First-principles data

Q: What does PBEsol give for ZrGe2SiO8 (space group C2, No. 5) ((001) in-plane biaxial strain of +3%)?
A: The average volume per atom is 18.0 Å³ per atom.

Q: What does PBE give for Na4AuCuP2 (space group C2/m, No. 12) ((100) in-plane biaxial strain of +3%)?
A: The calculated E_gap is 0.52 eV.

Q: What does PW91 give for ordered In0.8Al0.2P0.6Sb0.4 (space group Cm, No. 8)?
A: The calculated E_gap is 0.00 eV.

Task: estimate the SevenNet-l3i5 (machine-learned potential) result for Ba4SbNbS8 (space group C2/m, No. 12) (remark: without LO-TO splitting).
Answer: highest Γ-point phonon frequency 334 cm-1

Task: estimate the optB88-vdW result for HfZrTiTe6 (space group P3m1, No. 156).
Answer: average volume per atom 30.6 Å³ per atom

Q: What does LAK give for ordered MnGa0.5Al0.5Sn (space group P4mm, No. 99) (ferromagnetic (100) planes stacked antiferromagnetically) (remark: doubtful: it includes the strain energy of another functional's geometry)?
A: The energy difference ΔE with respect to the ferromagnetically initialised state is -35.59 meV per Mn atom.

Q: What does PET-OMat-S (machine-learned potential) give for ordered Sn1.25Si0.75C (space group Pm, No. 6)?
A: The Hill-averaged shear modulus GH is 51.85 GPa and the aggregate Young's modulus Y (VRH) is 129.5 GPa.

Q: What does PET-OMat-S (machine-learned potential) give for ordered Ge0.5Si0.5O2 (space group P21, No. 4)?
A: The average volume per atom is 15.5 Å³ per atom.

Task: estimate the GFN1-xTB (tight binding) result for InGa2P3 (space group Cmc21, No. 36) (-1% axial strain in the [100] direction).
Answer: average volume per atom 23.3 Å³ per atom

Task: estimate the PBEsol result for WNbO4 (space group Cmmm, No. 65) ((001) in-plane biaxial strain of +1.5%).
Answer: distance from oxygen to the furthest atom in its first coordination sphere 2.082 angstrom and strain perpendicular to the (001) plane -1.064 %

Q: What does GFN1-xTB (tight binding) give for SnSi6C7 (space group R3m) (+1% biaxial strain in the (11-20) plane)?
A: The mh* (harmonic average over directions) is 1.337 mₑ.

Task: estimate the r²SCAN result for CuPt-ordered In0.5Ga0.5Sb (space group R3m, No. 160) (ε_biax = +1.5% in the (0001) plane, all other strains zero).
Answer: frequency of the lowest Γ-point optical mode (negative values denote imaginary frequencies) 40.08 cm-1

Q: What does PBE+U give for Ba3Mn2O5 (space group Immm, No. 71)?
A: The maximum local spin moment is 4.330 μ_B.

Task: estimate the PBE result for a sheet of HfS2 (-1% uniaxial strain along a shortest lattice vector).
Answer: energy difference ΔE with respect to the unstrained lattice 0.952 meV/atom and 2D uniaxial stress σ (positive in tension) -0.798 N/m

Q: What does PBE give for Zn3SO2 (space group Cmc21, No. 36) ((001) in-plane biaxial strain of +1.5%)?
A: The cell length a is 10.59 angstrom, the lattice parameter b is 6.060 angstrom, the cell parameter along the c axis is 5.549 angstrom, the density is 4.852 g/cc, the nearest-neighbor distance averaged over all atoms is 2.083 angstrom and the shortest Zn–X distance (X in the first shell) is 2.027 angstrom.

Task: estimate the PBEsol result for MnP-type FeAs (space group Pnma, No. 62) ((001) in-plane biaxial strain of -0.8%).
Answer: average volume per atom 12.8 Å³ per atom
Measurements on unstrained FeAs (Pnma) find a volume of 13.81 Å³/atom (diffraction).

Q: What does HSE06 give for ordered GeS0.2Se0.2Te0.6 (space group I4mm, No. 107)?
A: The calculated direct gap Eg,dir is 0.683 eV.

Q: What does PBE+D3(BJ) give for ordered Al0.25Ga0.75BNP (space group P-6m2, No. 187) (remark: doubtful: the gap is so narrow that the bands may be inverted)?
A: The me* is 0.11 mₑ.

Task: estimate the SevenNet-0 (machine-learned potential) result for MnPdTe2 (space group P-3m1) (-0.5% uniaxial strain along [0001]).
Answer: average volume per atom 22.8 Å³ per atom

Task: estimate the r²SCAN result for Ga3Al3As5Sb (space group P3m1, No. 156) ((0001) in-plane biaxial strain of +1%).
Answer: calculated E_gap 0.26 eV

Task: estimate the PET-MAD-S 1.6 (machine-learned potential) result for δ-MoN (space group P63mc) (+0.75% uniaxial strain along [0001]).
Answer: energy difference ΔE with respect to the unstrained lattice 0.625 meV/atom and uniaxial stress (tension positive) 2.808 GPa

Q: What does PBE+D3(BJ) give for InGaSSe (space group R3m)?
A: The average volume per atom is 25.2 Å³ per atom.

Q: What does PET-OMat-S (machine-learned potential) give for Ir3NiSi4 (space group R3)?
A: The frequency of the lowest Γ-point optical mode (negative values denote imaginary frequencies) is 92.06 cm-1.

Q: What does PBE+D3(BJ) give for BiAsN2F2 (space group C2/c, No. 15) ([001], [010] shear strain component = +4.5%)?
A: The energy difference ΔE with respect to the unstrained lattice is 1.422 meV/atom and the shear stress is 0.645 GPa.

Q: What does r²SCAN give for PbZnSeTe (space group R3m)?
A: The me* is 0.23 mₑ.

Q: What does PET-OMat-S (machine-learned potential) give for LiBeAs (space group P4/nmm, No. 129) (+2% axial strain in the [100] direction) (remark: without LO-TO splitting)?
A: The highest Γ-point phonon frequency is 546 cm-1.

Q: What does HSE03 give for CaMnAsBi (space group I4/mmm)?
A: The magnetic moment is 0.00 μ_B/atom.

Q: What does PBE give for CuAu-ordered Ga2SbAs (space group P-4m2)?
A: The C44 is 40.63 GPa, the Voigt-Reuss-Hill Poisson ratio ν_VRH is 0.243, the estimated Vickers hardness (empirical correlation) is 4.923 GPa, the polycrystalline longitudinal sound velocity is 4.308 km/s, the speed of sound (shear waves, polycrystal) is 2.509 km/s and the Debye temperature ΘD from the average sound velocity is 276.4 K.

Q: What does PBE give for TiAl (space group P-6m2, No. 187)?
A: The N(E) within ~0.2 eV of EF is 1.247 states/eV per atom, the mean carrier speed at the Fermi energy is 2.947 10⁵ m/s and the maximum local spin moment is 0.026 μ_B.

Q: What does LAK give for In2Al3P4As (space group R3m)?
A: The calculated direct gap Eg,dir is 2.638 eV.

Task: estimate the HSE06@PBE result for stishovite (SiO2).
Answer: calculated direct gap Eg,dir 7.172 eV
When SiO2 (P42/mnm) is measured, the optical gap is 8.75 eV (single crystal, 290 K, optical absorption threshold).

Q: What does PBEsol give for In2Ge2O7 (space group Fd-3m) (at 4 GPa)?
A: The cell length a is 9.707 angstrom, the density is 7.071 g/cc, the nearest-neighbor distance averaged over all atoms is 1.942 angstrom, the shortest Ge–X distance (X in the first shell) is 1.882 angstrom, the distance from germanium to the furthest atom in its first coordination sphere is 1.882 angstrom and the relative volume change is -1.787 %.